Computed values

BaCaSbH in P63mc, No. 186
functional: GGA-PBEsol
volume: 31 Å³/atom

BaNi4InO7 in F-43m
functional: r2SCAN meta-GGA
net magnetic moment: 0.7 μB/atom

Pd2Au5AgHg in P1, No. 1
functional: r²SCAN-L
density of states within about 0.4 eV of the Fermi level: 0.331 states/eV per atom

Co3GeSi in Cmcm, spins ferromagnetic
functional: DFT-LDA
net magnetic moment: 0.2 μB/atom

copper(II) sulfide in R3m, No. 160
functional: PBEsol+DMFT
largest lasting moment of a d shell in the paramagnet: 0.014 μB
largest instantaneous moment of a d shell: 0.411 μB
mass enhancement of the quasiparticles: 1.006

BiSb3S3 in R-3m, No. 166
functional: optB88-vdW
computed band gap: 0.0 eV

Sc5MnPd4 in P4/mmm
functional: MS0
net magnetic moment: 0.4 μB/atom

MnB2GeO6 in R-3, No. 148, spin polarization neglected
functional: PBEsol+U
remark: doubtful: it includes the strain energy of another functional's geometry
energy relative to the ferromagnetic start: 4349 meV per Mn atom

In2PbF4 in I4/mmm
functional: DFT-LDA
onset of strong absorption (10 per μm): 2.342 eV
reflectance at 589 nm: 27.18 %
refractive index at 589 nm: 3.176
extinction coefficient at 589 nm: 0.083
refractive index at 193 nm: 1.569
extinction coefficient at 193 nm: 0.930

Ta3Co in Cmcm, No. 63, using the Ta3Rh cell parameters
functional: GAM
density of states within about 0.2 eV of the Fermi level: 0.946 states/eV per atom
spin polarisation near the Fermi level: 18.43 %
largest spin moment on one atom: 1.491 μB

CdZnGeSe4 in I-4, No. 82, biaxially strained by -3% in the (001) plane
functional: GGA-PBEsol
mean electron effective mass: 0.11 m_e

Hf3WSi2C6 in P3m1, No. 156
functional: BEEF-vdW
formation energy: 0.0 eV/atom

LaMnP2 in R-3m, No. 166, using the LaTiP2 cell parameters
functional: GGA-PBEsol
density of states within about 0.2 eV of the Fermi level: 0.425 states/eV per atom
mean Fermi velocity: 2.302 10⁵ m/s
spin polarisation near the Fermi level: -76.41 %
largest spin moment on one atom: 2.389 μB

HfAg5 in P4/mmm, No. 123
functional: WC
density of states within about 0.2 eV of the Fermi level: 0.534 states/eV per atom

CuNbO3 in P21/c, No. 14
functional: GGA-PBEsol
computed smallest direct gap: 0.858 eV
observed: CuNbO3 (C2/m): smallest direct gap = 2.09 eV (powder, diffuse reflectance)

SnTiO3 in I4/m, No. 87
functional: MACE-MPA-0 (machine-learned potential)
remark: without LO-TO splitting
highest zone-center phonon frequency: 762 cm-1
observed: SnTiO3 (R-3): highest zone-centre phonon = 706 cm⁻¹ (powder, 300 K, Raman)